Calculated properties

Task: estimate the HSE06@PBE result for InGa2Al4PAs6 [Cm].
Answer: calculated VBM–CBM gap 1.7 eV

Task: estimate the PBE+D3(BJ) result for the point defect V_Ga^{0} (next to 1 Ga and 3 Se) in ordered In0.5Ga0.5S0.25Se0.75 [P3m1] (relative to the pure elements, supercell of 32 atoms).
Answer: ΔEf 2.8 eV

Task: estimate the DFT (PBEsol) result for CoAg [P-6m2].
Answer: net magnetization 0.8 Bohr magnetons per atom

Q: What does DFT (PBEsol) give for the point defect O_i^{0} in tellurium [Pm-3m] (supercell size: 32 atoms)?
A: The largest atomic shift in the host crystal is 0.238 Å.

Q: What does DFT (PBEsol) give for the (11-20) surface of Ti4CdAlC2 [P-6m2] (7.6 Å film)?
A: The surface energy is 2.5 J/m².

Task: estimate the rVV10 result for the (0001) surface of α-Ga2O3 [R-3c] (9.0 Å film).
Answer: electron affinity 4.3 eV
Experimentally, Ga2O3 (C2/m) has an electron affinity of 4 eV (approximate).

Task: estimate the DFT (PBEsol) result for the point defect P_O in baddeleyite-type NbNO (12.5% P-doped).
Answer: calculated widest DOS gap near the Fermi level EF 0.767 eV and calculated energy of the lowest unoccupied state relative to the highest occupied state 0.000 eV
As measured, NbNO (P21/c) has an optical gap of 2.1 eV (at an unstated temperature, on a film).

Task: estimate the DFT-LDA result for MgBe3O4 [P3m1].
Answer: orientationally averaged electronic relative permittivity εr,∞ 3.136